First-principles data

| compound | symmetry | functional | result | observed |
|---|---|---|---|---|
| rhombohedral Mg2GaSbO6 | R3 | Boltzmann equation in r²SCAN | share of the lattice thermal conductivity that is tunnelling between modes at 300 K by the Boltzmann equation in r2SCAN 2.27 %; ratio of the best direction's lattice thermal conductivity to the worst's at 300 K by the Boltzmann equation in r2SCAN 1.15; lattice thermal conductivity in r2SCAN at 300 K in the worst direction 11.9 W/(m K); mean width of the phonons, as a share of their frequency, at 300 K by the Boltzmann equation in r2SCAN 1.22 %; mean lattice thermal conductivity at 300 K by the Boltzmann equation in r2SCAN 12.48 W/(m K) | - |
| orthorhombic iron(II) oxide | Immm | r²SCAN+U | volume 10.2 Å³/atom | FeO (R-3m): volume = 10.07 Å³/atom (8 K, diffraction) |
| NaCu3Al9 | C2/m | r²SCAN | density 3.73 g/cm³; energy above competing phases 44 meV/atom; cohesive energy 3.57 eV/atom; states at Fermi level 0.29 per eV per atom | - |
| hexagonal Th7Rh3 | P6_3mc | Meep, on r²SCAN | wire-grid extinction ratio at 365 nm 26.3 dB; wire-grid transmittance at 365 nm 66 % | - |